trigonal As1 Se3 Te3 Y5 (P3m1) by LDA -> electronic density of states near the Fermi level (within about 0.4 eV) 0.571 states/eV per atom
Ni (Fm-3m) by LDA -> total magnetic moment per atom 0.61 Bohr magnetons per atom [experimental value: saturation moment per atom = 0.62 μB (fcc)]
orthorhombic Bi2 Hf1 O6 Pb1 (Pmm2) by SevenNet-0 (machine-learned potential) -> atomic volume 17.8 A^3/atom
α-tungstia (P4/nmm) by PBE -> heat of formation -2.16 eV per atom [experimental value: WO3 (α): formation enthalpy = -842.9 kJ/mol, or -2.184 eV/atom (298 K)]
rutile ZnF2 (P42/mnm), +1.6% biaxial strain in the (001) plane by PBEsol -> calculated minimum direct band gap 3.435 eV [experimental value: unstrained ZnF2 (P42/mnm): band gap = 7.0 eV]
monoclinic Mn3 Sn2 V3 (Pm), +1% uniaxial strain along [010] by MACE-MPA-0 (machine-learned potential) -> atomic volume 15.0 A^3/atom
Heusler Ni2CuSn by PBEsol -> electronic density of states near the Fermi level (within about 0.2 eV) 0.540 states/eV per atom, mean Fermi velocity ⟨vF⟩ 6.220 10⁵ m/s
rhombohedral In1 N4 Sc2 Y1 (R-3m), -1.2% uniaxial strain along [0001] by HSE06 -> calculated minimum direct band gap 2.744 eV
hexagonal Cu2 Ga1 In1 O4 (P-6m2), +1.5% uniaxial strain along [0001] by PBE -> cell parameter a 3.169 Å, c 23.64 Å, ρ_calc 6.068 g/cm³, mean distance to the closest neighbouring atom 1.938 Å, shortest O–neighbor distance in the first coordination shell 1.873 Å, longest O–X distance (X = first-shell neighbor) 2.077 Å
orthorhombic Pb2 S1 Se1 (Pmm2) by PBEsol -> calculated band-gap energy 0.38 eV [experimental value: PbS0.5Se0.5 (alloy, Fm-3m): band gap = 0.33 eV (300 K)]
Sr2ZrTiO6 (Fm-3m) by r2SCAN -> heat of formation -3.50 eV per atom
trigonal Re2 S1 Se3 (P3m1) by rVV10 -> electronic density of states near the Fermi level (within about 0.2 eV) 0.719 states/eV per atom
hcp Pd (P63/mmc) by PET-OMat-S (machine-learned potential) -> atomic volume 15.4 A^3/atom [experimental value: Pd (Fm-3m): volume = 14.75 Å³/atom (diffraction)]
rhombohedral Li2 Nb1 O6 Ta1 (R3), R3 order with 77% unlike pairs by PBEsol -> atomic volume 10.7 A^3/atom
tetragonal N11 Si6 Y3 (P4bm), -0.5% biaxial strain in the (001) plane by MACE-MPA-0 (machine-learned potential) -> atomic volume 12.0 A^3/atom
tetragonal Ge2 O6 Si1 Zr1 (P4/mmm) by r2SCAN -> atomic volume 11.8 A^3/atom
tetragonal In2 P1 Sb1 (P-4m2), on the lattice of In2PAs by PBE -> mean distance to the closest neighbouring atom 2.586 Å, Sb-site bond length averaged over the 4 nearest neighbours 2.726 Å
trigonal Cu1 Ni1 Sn1 (P3m1) by r2SCAN -> atomic volume 16.5 A^3/atom
low cristobalite (silicon(IV) oxide) by non-SCC DFTB (tight binding) (remark: without LO-TO splitting) -> ω_max(Γ) 1179 cm^-1 [experimental value: highest zone-centre phonon = 1196 cm⁻¹ (powder, infrared spectroscopy)]
orthorhombic lithium selenate (Cmcm) by PBE (remark: doubtful: it includes the strain energy of another functional's geometry) -> heat of formation -1.37 eV per atom [experimental value: Li2SeO4 (R-3): formation enthalpy = -1127.7 kJ/mol (single crystal, 298.15 K, solution calorimetry)]
rhombohedral Al1 Ga1 Sb2 (R3m) by PET-MAD-S 1.6 (machine-learned potential) (remark: without LO-TO splitting) -> ω_max(Γ) 318 cm^-1
orthorhombic Co2 Ni1 Rh1 (Pmm2), +2.4% uniaxial strain along [010] by LDA -> electronic density of states near the Fermi level (within about 0.2 eV) 1.130 states/eV per atom, spin polarization near the Fermi level -39.26 %, maximum spin magnetic moment on a single atom 1.831 μB
trigonal S1 Se1 Zn2 (P3m1) by r2SCAN -> calculated band-gap energy 2.05 eV
cubic Al2 Cr1 Mn1 (Fm-3m) by PBE -> electronic density of states near the Fermi level (within about 0.2 eV) 0.535 states/eV per atom, mean Fermi velocity ⟨vF⟩ 3.840 10⁵ m/s, spin polarization near the Fermi level -57.15 %, maximum spin magnetic moment on a single atom 2.174 μB